Calculated properties

According to DFT (LDA), NbMg₁₄Ca (P-6m2, No. 187) has a mean density of states in a window of roughly ±0.4 eV centred on EF of 0.600 states/eV per atom.

According to EAM (force field), Ni₃PtCo₃Fe (P4mm, No. 99) (-1% uniaxial strain parallel to [001]) has an E(ε) − E(0) of 0.196 meV/atom and a uniaxial stress (+ tensile, − compressive) of -0.534 GPa.

At the DFT-PBE level, GaInAs₂ (R-3m, No. 166) (-0.8% biaxial strain parallel to (0001)) shows a volume per atom of 21.6 Å³/atom.

According to r2SCAN+D3(BJ), Te-I (-1.6% biaxial strain parallel to (0001)) has a lowest Γ-point phonon frequency excluding acoustic modes (imaginary reported as negative) of 87.40 1/cm.

At the MACE-MPA-0 (machine-learned potential) level, Sn3Si7 (R3m) shows a volume per atom of 24.7 Å³/atom.

According to vdW-DF-cx, GeSiO₄ (C2, No. 5) (-2.4% biaxial strain parallel to (001)) has a mh* (harmonic average over directions) of 3.284 m_e.

According to DFT (LDA), SnGaFe₆ (P-6m2, No. 187) (antiferromagnetic order between adjacent (0001) planes) (remark: doubtful: it includes the strain energy of another functional's geometry) has an energy difference E − E(FM start) of 138.6 meV per Fe atom.

At the DFT-PBE level, In₈SeSTe₆ (Cmm2, No. 35) (+3% uniaxial strain parallel to [010]) shows a volume per atom of 33.2 Å³/atom.

At the DFT-PBEsol level, TaNbP2 (Cm) shows a density ρ of 8.963 g cm⁻³, a nearest-neighbor distance averaged over all atoms of 2.521 Å, a lattice parameter along the a axis of 11.40 Å, a lattice parameter b of 6.639 Å, a lattice constant c of 8.702 Å and a cell angle beta (conventional cell) of 130.9 °.

At the MACE-MPA-0 (machine-learned potential) level, NbZr₆GeO₁₆ (C2, No. 5) shows an isotropic shear modulus μ (Hill approximation) of 33.53 GPa, an E_Hill of 95.25 GPa, a ν (Hill average) of 0.420, an aggregate compressional wave velocity VP of 6.458 km/s, a speed of sound (shear waves, polycrystal) of 2.395 km/s and an elastic Debye temperature θD of 358.9 K.

At the HSE06@PBE level, Si₂CO₆ (C2, No. 5) (at 2 gigapascals) shows a theoretical Eg of 8.57 eV.

As measured, GeO2 (P42/mnm) has a volume of 9.21 Å³/atom (diffraction). According to rigid-ion Morse (force field), GeO₂ (Pccn, No. 56) has a volume per atom of 16.9 Å³/atom.